Computed values

At the EAM (force field) level, Cu5Co3 (Im-3m) (remark: without LO-TO splitting) shows a maximum zone-center phonon frequency (no LO-TO splitting) of 277 1/cm.

According to PET-OMat-S (machine-learned potential), tetragonal LiMnAsO4 (I-4) (+1.6% uniaxial deformation along [001], cell otherwise fixed) has a strain energy of 0.644 meV/atom and an applied uniaxial stress (σ > 0 for tension) of 0.913 GPa.

At the PW91 level, tetragonal ZrSiTe (P4/nmm) (remark: doubtful: it includes the strain energy of another functional's geometry) shows a heat of formation of -0.80 eV per atom.

According to LDA, rhombohedral PbC (R-3m) has a volume per atom of 20.2 Å3/atom.

According to GFN1-xTB (tight binding), trigonal TiSeS (P-3m1) (uniaxial strain ε = -0.8% along [11-20]) (remark: doubtful: it relaxed to a cell whose proportions differ from the given one's by over 8%) has a D(E) averaged from about 0.2 eV below to about 0.2 eV above E_F of 0.595 states/eV per atom, a strain energy of 0.166 meV/atom and an applied uniaxial stress (σ > 0 for tension) of -0.691 GPa.

According to PBEsol, trigonal ordered Ga0.5Al0.5N (P3m1) (P3m1 chemical order, 50% hetero-pairs) has a volume per atom of 10.9 Å3/atom.

According to PBE, rhombohedral In2Al2NAs3 (R3m) has a D(E) averaged from about 0.2 eV below to about 0.2 eV above E_F of 0.089 states/eV per atom.

At the PBEsol level, monoclinic SiO2 (C2/c) shows a conduction-band effective mass of 0.53 m₀. In experiments on SiO2 (amorphous), the electron mass is 0.5 m_e (film, tunnelling effective mass, thermally grown thin oxide, Fowler-Nordheim tunnelling).

At the LDA level, Cu2Sb2Se5 (P-3m1) (remark: doubtful: it includes the strain energy of another functional's geometry) shows a heat of formation of -0.14 eV per atom.

At the PET-OMat-S (machine-learned potential) level, YZn (Pm-3m) (on the lattice of YCu) shows an isotropic shear modulus μ (Hill approximation) of 38.38 GPa, a polycrystalline Young's modulus (Hill) of 99.40 GPa, an elastic stiffness constant C11 of 114.4 GPa, an elastic stiffness constant C12 of 64.14 GPa, an elastic stiffness constant C44 of 51.00 GPa and a Poisson's ratio from the Hill-averaged bulk and shear moduli of 0.295. When unstrained YZn (Pm-3m) is measured, the C11 is 94 GPa, the C12 is 46.5 GPa (single crystal, single-crystal measurement) and the C44 is 47.3 GPa (single crystal, single-crystal measurement).

According to PBE, rhombohedral SbInNi2O6 (R3) (biaxial ε_∥ = +2%, (0001) plane) has a largest on-site spin moment of 1.452 Bohr magnetons. Experiment gives unstrained SbInNi2O6 (trigonal corundum-related Ni3TeO6 type, R3) an ordered moment of 1.89 μB (for Ni, 1.7 K, neutron powder diffraction).

According to r2SCAN+D3(BJ), hexagonal ZrReS2Te2 (P-6m2) (at 1.5 gigapascals) has a D(E) averaged from about 0.2 eV below to about 0.2 eV above E_F of 0.898 states/eV per atom.

At the GW (G0W0@PBE) level, high-pressure rhombohedral KO3Cl (remark: doubtful: the step to a band edge, which was taken from another method's bands, may not hold here) shows a calculated bandgap energy of 8.59 eV. In experiments on KO3Cl (P21/m), the band gap is 8.0 eV (reflection and photoemission yield spectra).

According to PW91, hexagonal WAsF (P-6m2) has a D(E) averaged from about 0.2 eV below to about 0.2 eV above E_F of 0.907 states/eV per atom.

At the PBE level, α-RbAlF4 (P4/mbm) shows a lowest zone-center optical phonon frequency (negative if imaginary) of 38.25 1/cm, an orientationally averaged electronic relative permittivity ε_r,∞ of 2.044, a n_avg (long-wavelength limit, mean over directions) of 1.430 and a signed birefringence (n_ε − n_ω) of -0.012.

According to HSE06, rock salt KBr (Fm-3m) (at 1 gigapascals) has a calculated minimum direct band gap of 5.606 eV. In experiments on KBr (Fm-3m) at ambient pressure, the band gap is 7.4 eV.

At the HSEsol level, SrTiO3 (R3m) shows a calculated bandgap energy of 3.35 eV. Measurements on SrTiO3 (Pm-3m) find a band gap of 3.2 eV (298 K).

At the LDA level, orthorhombic CuGaSeTe (I2_12_12_1) (biaxial ε_∥ = +3%, (001) plane) (remark: without LO-TO splitting) shows a maximum zone-center phonon frequency (no LO-TO splitting) of 220 1/cm.

According to PBE, HfSi3C2Ge2 (Pm) has a mean first-shell distance ⟨R⟩ for the Hf site of 2.315 Å.

According to PET-OMat-S (machine-learned potential), rhombohedral GeSb2Te4 (R-3m) (biaxial ε_∥ = +2.4%, (0001) plane) has a volume per atom of 30.4 Å3/atom.

At the PBE level, NaCa (P4/mmm) (on the lattice of SrCa) (remark: doubtful) shows a mean Fermi velocity ⟨v_F⟩ of 5.621 10⁵ m/s.

At the PET-OMat-S (machine-learned potential) level, tetragonal YSc2GaN4 (I4/mmm) (constrained to the YSc2InN4 lattice) (remark: without LO-TO splitting) shows a maximum zone-center phonon frequency (no LO-TO splitting) of 472 1/cm.

At the PBE level, orthorhombic CsO3Cl (Pmn2_1) (biaxial ε_∥ = +3%, (100) plane) shows a conduction-band effective mass of 1.71 m₀.

At the PBE+rVV10L level, trigonal WVS2Se2 (P3m1) (biaxial ε_∥ = +1%, (0001) plane) shows a D(E) averaged from about 0.2 eV below to about 0.2 eV above E_F of 0.253 states/eV per atom, a spin polarisation near the Fermi level of -49.96 % and a largest on-site spin moment of 0.778 Bohr magnetons.